At the mTASK level, Cu2CdSiS2Se2 in C2 (+2.25% shear strain between [100] and [010]) shows a calculated E_gap of 1.84 eV.
At the PET-OMat-S (machine-learned potential) level, trigonal PdFe2Mn3 in P3m1 (remark: not the ground state) shows a modulus of rigidity (Hill average) of 97.37 GPa, a modulus of elasticity (Hill average) of 234.6 GPa, a single-crystal elastic constant C11 of 296.7 GPa, a single-crystal elastic constant C12 of 77.95 GPa, a single-crystal elastic constant C13 of 31.41 GPa and a single-crystal elastic constant C33 of 316.4 GPa.
At the PBEsol+D3 level, rhombohedral BiOF in R-3m shows a cell volume per atom of 15.3 Å3/atom. In the lab, BiOF (P4/nmm) shows a volume of 14.66 Å³/atom (diffraction).
According to hybrid DFT (HSE06), monoclinic Ag2BaGeS3Se in P2_1 (-3% (100) biaxial strain, out-of-plane dimension fixed) has an average nearest-neighbor distance ⟨dNN⟩ of 2.403 Å, a shortest bond length from Se to its first coordination sphere of 2.331 Å and a maximum distance from Se to its first-shell neighbors of 2.790 Å.
According to SCAN, rhombohedral ZnHgMg3Te5 in R3m has a hole effective mass (harmonic mean over directions) of 0.202 m_e.
At the DFT (r2SCAN) level, Li7NbO6 in R3 shows a calculated minimum direct band gap of 4.501 eV.
According to DFT (r2SCAN), L10 MnGa in P4/mmm (+3% uniaxial strain along [110]) (remark: not the ground state) has a DOS within ~0.4 eV of EF of 0.721 states/eV per atom and a maximum local spin moment of 2.845 μ_B.
At the DFT (r2SCAN) level, rhombohedral ScLuCs2S4 in R-3m shows a single-crystal elastic constant C13 of 25.43 GPa, a single-crystal elastic constant C33 of 104.5 GPa, a single-crystal elastic constant C44 of 28.28 GPa, a ν_VRH of 0.242, a polycrystalline longitudinal sound velocity of 4.341 km/s and an isotropic aggregate VS of 2.533 km/s.